Calculated properties

C26H10N4 (space group P-1), at 8 GPa by rVV10 (remark: doubtful: the cell isn't fully relaxed) => average volume per atom 8.3 Å3/atom [measured: C26H10N4 (P-1) at ambient pressure: volume 12.45 Å³/atom (100 K, diffraction)]
Al3MgZn4Rh4Ir4 (space group P-42m, #111) by PET-OMAD-S (machine-learned potential) => G_Hill 95.25 GPa, Hill-averaged Young's modulus 246.1 GPa, C11 295.8 GPa, C12 150.7 GPa, C13 151.2 GPa, C33 278.9 GPa